Simulation summary

rVV10 gives Co2CCl2 in P-3m1 an electronic DOS in a window of about ±0.2 eV centered on the Fermi energy of 0.534 states/eV per atom, a spin polarisation in the vicinity of the Fermi level of -31.90 %, a Voigt–Reuss–Hill shear modulus of 18.79 GPa, an E_VRH of 51.12 GPa, a second-order elastic constant C11 of 154.5 GPa and a second-order elastic constant C12 of 95.18 GPa. r²SCAN gives intermetallic PtRu2GaAl2 in #65 a DOS at the Fermi level of 0.202 states/eV per atom. GGA-PBE predicts that Ca2ZrSnO6 in Pmm2 has a density of 4.536 g/cc, an average nearest-neighbor distance of 2.107 Å, a lattice constant a of 4.071 Å, a cell parameter along the b axis of 8.135 Å, a lattice parameter c of 4.268 Å and an average distance from the Zr site to its 5 nearest neighbors of 2.054 Å. MACE-MPA-0+D3(BJ) (machine-learned potential) gives ordered InSe0.5S0.5 in #160 an atomic volume of 28.7 A^3/atom. r²SCAN gives a sheet of MnCl2 a softest optical mode frequency at q = 0 (negative if unstable) of 137.4 cm⁻¹. vdW-DF-C09 predicts that CdZn5O6 in P3m1 (on the lattice of MgZn5O6) has a calculated minimum vertical band gap of 0.248 eV. MACE-MPA-0 (machine-learned potential) gives LaYCr2O6 (lanthanum yttrium chromium oxide) in #146 (uniaxial strain ε = +1% along [0001]) a strain energy per atom of 0.594 meV/atom and a σ_uniaxial (tensile > 0) of 1.573 GPa. PBE+D3 gives zinc-blende ZnS (-1.5% biaxial strain parallel to (001)) a calculated minimum vertical band gap of 2.098 eV. As measured, unstrained ZnS (cubic, F-43m) has a band gap of 3.68 eV (298 K). GGA-PBE predicts that intermetallic Y2PdNi2 in #127 has a lattice constant a of 7.091 Å and a lattice parameter c of 3.704 Å. GGA-PBE predicts that intermetallic LuYAu2Bi4 in #99 has an electronic DOS in a window of about ±0.2 eV centered on the Fermi energy of 0.433 states/eV per atom. HSE06@PBE predicts that ordered Sn0.5Ge0.5Se2 in #82 has a calculated minimum vertical band gap of 2.186 eV. GGA-PBE predicts that Ti8Al4CN3 in #10 (+2% biaxial strain parallel to (001)) has a largest N–ligand distance in the first coordination shell of 2.108 Å and a (001) out-of-plane strain of -1.204 %. EAM (force field) gives Au2Cu in P-3m1 (-0.75% biaxial strain in the (0001) plane) an atomic volume of 14.8 A^3/atom. Tersoff (force field) predicts that 6H-carborundum (P63mc (form 2) before relaxation) has an energy per atom referenced to the P3m1 structure of 0.00 meV/atom. GGA-PBE predicts that intermetallic RbPdIn in #216 (under an applied pressure of 1.5 GPa) has an electronic DOS in a window of about ±0.2 eV centered on the Fermi energy of 0.520 states/eV per atom and a mean carrier speed at the Fermi energy of 4.320 10⁵ m/s. GGA-PBEsol gives NbN in Fm-3m a θ_D^el of 612.6 K. Experimentally, NbN (Fm-3m) has a Debye temperature of 363 K (calorimetric, heat capacity).